| Formula | Space group | System | Method | Remark | Result | experiment |
|---|---|---|---|---|---|---|
| Sr2SnO4 | P21/c | -0.8% uniaxial strain along [010] | PBE0 | - | theoretical band gap 4.8 eV | unstrained Sr2SnO4 (Cmce): optical gap = 4.6 eV (roughly, at an unstated temperature, by optical absorption) |
| 6H hexagonal perovskite Ba₃SrTa₂O₉ | - | (0001) in-plane biaxial strain of +2.4% | DFT (PBEsol) | - | volume 17 Å³ per atom | unstrained Ba3SrTa2O9 (P63/m): volume = 16.35 Å³/atom (diffraction) |
| F | No. 12 | - | HSE06+D3(BJ) | - | volume 18 Å³ per atom | - |
| SiSeS | Pccm | - | rev-vdW-DF2 | doubtful: it relaxed to a cell whose proportions differ from the given one's by over 8% | formation energy -0.5 eV per atom | - |
| C₂H₄N₂S₂ | No. 14 | external pressure of 4 GPa | vdW-DF2 | - | volume 11 Å³ per atom | - |
| TaSn | P63/mmc | - | PET-OMAD-S (machine-learned potential) | - | lowest optical phonon at the zone centre (negative if imaginary) 48.36 cm⁻¹ | - |
| In₂AlGaP₂As₂ | No. 1 | - | HSE06 hybrid DFT | - | volume 24 Å³ per atom | - |
| Hf3Ni3Ge2Si | P-62m | - | r2SCAN meta-GGA | - | lattice constant a 6.394 Å; lattice constant c 3.776 Å; density 10.99 g/cm³; mean distance to the nearest neighbour 2.520 Å; shortest distance from Ni to its first shell of neighbours 2.435 Å; longest distance from Ni to its first shell of neighbours 2.985 Å | - |